PBE+D3(BJ) run on MoSTe (R3m, no. 160) finished: cell volume per atom = 20 A^3/atom
DFT-PBEsol run on inverse perovskite Ba3PbO (Pm-3m), -0.8% biaxial strain in the (001) plane finished: total energy per atom referenced to zero strain = 1.186 meV atom⁻¹, direction-averaged in-plane stress σ_ip (positive for tension) = -0.714 GPa
DFT-PBE run on RhCuAl2 (Fm-3m, no. 225) finished: heat of formation = -0.6 eV/atom
DFT-PBE run on Mg2SnGeO6 (R3) finished: heat of formation = -2.1 eV/atom
DFT-PBEsol run on YLaSiGeO7 (P1, no. 1), +2.4% biaxial strain in the (010) plane finished: lattice constant a = 4.937 Å, lattice constant b = 5.684 Å, unit-cell edge length c = 5.992 Å, ρ = 4.593 g/cm³, average nearest-neighbor distance = 1.805 Å, shortest La–neighbor distance in the first coordination shell = 2.367 Å
SCAN run on ordered Mg0.75Zn0.25O (Pm-3m, no. 221), -1.6% biaxial strain in the (001) plane finished: cell volume per atom = 9 A^3/atom
DFT-PBE run on beta-Si3N4, +1.5% biaxial strain in the (0001) plane, other dimensions held finished: total energy per atom referenced to zero strain = 8.484 meV atom⁻¹, direction-averaged in-plane stress σ_ip (positive for tension) = 8.260 GPa
DFT-PBEsol run on Ag4VO4 (I-4, no. 82), +1% biaxial strain in the (100) plane finished: unit-cell edge length c = 4.285 Å, ρ = 6.978 g/cm³, average nearest-neighbor distance = 1.957 Å, shortest Ag–neighbor distance in the first coordination shell = 2.233 Å, longest Ag–X distance (X = first-shell neighbor) = 2.404 Å, strain perpendicular to the (100) plane = -1.198 %
PET-OMat-S (machine-learned potential) run on Mg3Zn5S7Se (P3m1, no. 156) finished: K_0 = 61 GPa
PET-OMat-S (machine-learned potential) run on LiAgCl2 (P4/mmm, no. 123) finished: K_0 = 35 GPa
DFT-PBE run on SiO2 (I41/amd, no. 141) finished: cell volume per atom = 9 A^3/atom; vs experiment: SiO2 (P3221): volume = 12.58 Å³/atom (298 K, diffraction)
DFT-PBE run on ordered ZnS0.75Se0.25 (P3m1, no. 156), -2% biaxial strain in the (0001) plane finished: harmonic mean of the directional hole effective masses = 0.388 m₀, total energy per atom referenced to zero strain = 7.917 meV atom⁻¹, direction-averaged in-plane stress σ_ip (positive for tension) = -2.902 GPa
DFT (r2SCAN) run on Au3Sn3Si (Cm, no. 8) (remark: doubtful: the result may have an error that comes from the set-up or the analysis) finished: β (conventional cell) = 94.46 degrees
DFT-PBEsol run on PbRhAs2 (R3m, no. 160), at 4 GPa finished: lattice constant a = 3.848 Å, unit-cell edge length c = 22.20 Å, ρ = 8.048 g/cm³, average nearest-neighbor distance = 2.429 Å, mean Rh-site bond distance (CN = 4) = 2.337 Å
HSE06@PBE run on ordered ZnSe0.5Te0.5 (R3m, no. 160), -2% biaxial strain in the (0001) plane finished: calculated bandgap = 1.2 eV; vs experiment: unstrained ZnSe0.5Te0.5 (alloy, F-43m): band gap = 2.3 eV
r2SCAN+rVV10 run on Si2CGe (P-6m2, no. 187) finished: heat of formation = 1.3 eV/atom